dititanium trisulfide (R3m, No. 160) / vdW-DF3-opt2 / volume 17.5 Å³ per atom
AcLa₄ (Cmcm, No. 63) / r2SCAN+rVV10 / volume 37.8 Å³ per atom
tetragonal BaO2 (I4/mmm) / DFT (r2SCAN) / volume 16.6 Å³ per atom [experiment: volume = 16.33 Å³/atom (diffraction)]
Sr2RhH6 (Fm-3m) / DFT (r2SCAN) / volume 12.2 Å³ per atom
lead(II) titanate (Amm2, No. 38) / DFT (r2SCAN) / volume 12.6 Å³ per atom [experiment: PbTiO3 (P4mm): volume = 12.67 Å³/atom (158 K, diffraction)]
Cd₃PoSe₂ (Imm2, No. 44) / DFT (r2SCAN) / volume 31.8 Å³ per atom
Na₄Te₂₀Tl₁₅ (P4, No. 75) / r2SCAN+rVV10 / volume 32.6 Å³ per atom
Cl₂PbTe₂Tl (Cmcm, No. 63) / r2SCAN+rVV10 / volume 30.2 Å³ per atom
Cs2Hg3PbBi4 (P4mm) / r2SCAN+rVV10 / volume 37.1 Å³ per atom
BaCaAc2Te4 (R-3m) / r2SCAN+rVV10 / volume 37.0 Å³ per atom
TiSi (P-6m2) / DFT (r2SCAN) / volume 18.0 Å³ per atom
H₂Hf₂Pd (I4/mmm, No. 139) / DFT-PBEsol / volume 12.2 Å³ per atom
Ag2HgSI2 (Cmc21) / r2SCAN+rVV10 / volume 30.6 Å³ per atom [experiment: volume = 30.60 Å³/atom (diffraction)]
Ti2VB4 (Imm2) / DFT (r2SCAN) / volume 9.2 Å³ per atom
ordered LiAlTe₁.₅Se₀.₅ (C2, No. 5) / r2SCAN+rVV10 / volume 27.8 Å³ per atom
NOPTh₂ (P3m1, No. 156) / DFT (r2SCAN) / volume 19.4 Å³ per atom